DFT results

a Pourbaix diagram (r²SCAN, with tabulated energies of ions and oxides) predicts that Ru2ThB2 (No. 70) (pH: 7) has an energy above the Pourbaix hull at pH = 7 and E = −0.3 V of 1.41 eV/atom, an atomic fraction lost to dissolution or gas evolution at pH 7 and −0.3 V (excluding O and H) of 40 % and a volume ratio of oxygen-containing solid products to the parent phase at pH 7 and −0.3 V of 0.60.